We ran RPA@r2SCAN on tetragonal CS$_2$ (carbon disulfide) [#136] and found that its formation energy is 0.2 eV/atom.
We ran HSE06+D3 on hexagonal Cl1 Hf1 I3 [#186] and found that its computed band gap is 4.1 eV.
When rock-salt TaC [Fm-3m] (+1.6% uniaxial strain along [110]) is calculated with HSE06, the volume is 11 Å³/atom. When unstrained TaC (Fm-3m) is measured, the volume is 11.04 Å³/atom (diffraction).
When tetragonal Al4 Cu3 La2 Mg1 [#115] is calculated with r2SCAN, the elastic constant C44 is 52.36 GPa, the Poisson's ratio (Hill average) is 0.289, the longitudinal speed of sound in a polycrystal is 5.079 km/s, the transverse speed of sound in a polycrystal is 2.767 km/s and the elastic Debye temperature is 339.2 K.
We ran PET-MAD-S 1.6 (machine-learned potential) on tetragonal Al1 Na1 Se2 [#122] and found that its lowest optical phonon at the zone centre (negative if imaginary) is 61.57 cm⁻¹.
When Ti4InSiN2 [P-6m2] is calculated with PET-MAD-S 1.6 (machine-learned potential) (remark: without LO-TO splitting), the highest zone-center phonon is 562 cm-1.
We ran PBEsol on rhombohedral Cl6 Pb1 Sr1 [#148] and found that its bulk modulus is 6 GPa.
When rhombohedral ordered Ga$_{0.625}$Al$_{0.375}$P [#160] is calculated with r2SCAN, the electron effective mass is 0.40 m_e.
When orthorhombic Al1 Ga1 Y1 Zn2 [#17] is calculated with r2SCAN, the formation energy is -0.5 eV/atom.
When monoclinic As2 Fe2 O7 [#14] (keeping the Fe$_2$P$_2$O$_7$ lattice) is calculated with PBEsol, the density of states within about 0.4 eV of the Fermi level is 0.566 states/eV per atom, the spin polarisation near the Fermi level is -97.71 % and the largest spin moment on one atom is 3.410 μB.
When BaSrCu2S2F2 [P4mm] is calculated with HSE06, the formation energy is -2.2 eV/atom.
When orthorhombic C4 N1 Na4 P3 [#42] (C2 ordering) is calculated with r2SCAN, the volume is 21 Å³/atom.
We ran PET-OMat-S (machine-learned potential) on tetragonal Li1 Mg1 P1 [#129] (remark: without LO-TO splitting) and found that its highest zone-center phonon is 446 cm-1.
When trigonal GeC (germanium carbide) [#156] (at 4 gigapascals) is calculated with PBEsol, the electron effective mass is 0.46 m_e.
We ran PBEsol on orthorhombic Pt3 Ti2 [#71] and found that its density of states within about 0.2 eV of the Fermi level is 0.817 states/eV per atom.
When rhombohedral Co2 Cr1 Ga1 O6 [#146] (-0.8% (0001) biaxial strain) is calculated with vdW-DF-C09, the magnetic moment is 0.3 μB/atom.
We ran PBEsol+D3 on trigonal In1 O3 Sn1 [#162] (-0.8% (0001) biaxial strain) and found that its energy relative to the unstrained cell is 1.105 meV/atom and its mean in-plane stress, positive in tension is -1.268 GPa.
We ran PBEsol+D3 on rhombohedral Ba1 I6 Sr1 Tl2 [#146] (+4.5% uniaxial strain parallel to [0001]) (remark: doubtful: it relaxed to a cell whose proportions differ from the given one's by over 8%) and found that its hole mass (harmonic mean over directions) is 0.956 m_e, its energy relative to the unstrained cell is 0.722 meV/atom and its uniaxial stress, positive in tension is 0.128 GPa.
We ran SevenNet-0 (machine-learned potential) on cubic Al1 Co8 Fe4 Si3 [#221] (remark: without LO-TO splitting) and found that its highest zone-center phonon is 361 cm-1.
We ran PBEsol on rhombohedral Ga4 In3 P3 Sb4 [#160] (at 8 gigapascals) and found that its volume is 24 Å³/atom.
When SnTeS4 [P-1] (-1% biaxial strain in the (100) plane) is calculated with rev-vdW-DF2, the hole mass (harmonic mean over directions) is 0.878 m_e, the energy relative to the unstrained cell is 1.147 meV/atom and the mean in-plane stress, positive in tension is -0.698 GPa.
When tetragonal As1 Cr1 Pt5 [#123] is calculated with PET-OMat-S (machine-learned potential) (remark: without LO-TO splitting), the highest zone-center phonon is 232 cm-1.
When tetragonal Ge2 Ni2 Pt1 W1 [#99] is calculated with HISS, the density of states within about 0.2 eV of the Fermi level is 0.353 states/eV per atom.
When tetragonal CuTa$_2$O$_6$ (copper(II) tantalate) [#136] is calculated with PBE0, the largest spin moment on one atom is 0.783 μB.
We ran MN15 on monoclinic Ga1 N4 Sc1 Y2 [#5] and found that its computed band gap is 3.1 eV.
When monoclinic Au8 Li3 [#12] is calculated with r2SCAN, the formation energy is -0.4 eV/atom.
We ran PBEsol+D3(BJ) on triclinic C$_{14}$H$_{12}$N$_2$Se$_4$ [#2] (at 2 gigapascals) and found that its computed band gap is 0.4 eV.
We ran rev-vdW-DF2 on triclinic N (nitrogen) [#2] (-1.5% uniaxial strain parallel to [010]) and found that its volume is 20 Å³/atom.
When monoclinic Al2 As6 Ga1 In3 [#8] is calculated with HSE06, the volume is 25 Å³/atom.
When tetragonal Cd4 Mn1 Rh2 [#123] is calculated with vdW-DF2, the density of states within about 0.4 eV of the Fermi level is 0.556 states/eV per atom and the largest spin moment on one atom is 3.913 μB.
We ran r2SCAN+D3(BJ) on orthorhombic F8 Nb1 Sc1 [#38] and found that its computed smallest direct gap is 4.644 eV.
We ran SCAN0 on tetragonal Ba3 In2 O5 Se1 [#123] and found that its computed smallest direct gap is 2.524 eV.